TlI in Fm-3m
functional: GW (G0W0 from PBE)
calculated electronic band gap: 2.82 eV
measured: TlI (Cmcm): band gap 2.8 eV

cubic Pb₃BaSe₄ in Pm3̄m
functional: HSE06
calculated electronic band gap: 1.06 eV

zinc-blende ZnS
functional: r²SCAN+D3(BJ)
calculated electronic band gap: 2.81 eV
measured: band gap 3.66 eV (zincblende, 300 K)

rock-salt BP
functional: MS2
calculated electronic band gap: 0.00 eV
measured: BP (F-43m): band gap 2.1 eV

rutile GeO2 in P42/mnm, +1% biaxial strain in the (001) plane
functional: GW (G0W0 from PBE)
calculated electronic band gap: 3.57 eV
measured: unstrained GeO2 (rutile, P42/mnm): band gap 4.68 eV (10 K, optical absorption)

V2C in P-3m1
functional: r2SCAN
calculated electronic band gap: 0.00 eV
measured: VC0.5 (alloy, orthorhombic, Pbcn): band gap 0 eV (a metal, no gap)

Sc2O3 in P-3m1
functional: HSE06
calculated electronic band gap: 5.22 eV
measured: Sc2O3 (cubic, Ia-3): band gap 6.0 eV

2H-SnS₂ in P3̄m1, ε_biax = -0.75% in the (0001) plane
functional: HSE06@PBE
remark: doubtful: the cell may not be fully relaxed
calculated electronic band gap: 2.12 eV
measured: unstrained SnS2 (hexagonal, P-3m1): band gap 2.3 eV

trigonal SrGe₂
functional: LDA
calculated electronic band gap: 0.00 eV

rhombohedral TiBaO₃
functional: r2SCAN
calculated electronic band gap: 2.77 eV
measured: TiBaO3 (perovskite): band gap 3.2 eV (approximate, undoped)

tetragonal IrRuWTi in P4mm, constrained to the TiWRuCu lattice
functional: LDA
calculated electronic band gap: 0.00 eV

cooperite (PtS), ε_biax = -3% in the (001) plane, all other strains zero
functional: HSE06
calculated electronic band gap: 1.54 eV
measured: unstrained PtS (P42/mmc): optical gap 0.8 eV (298 K)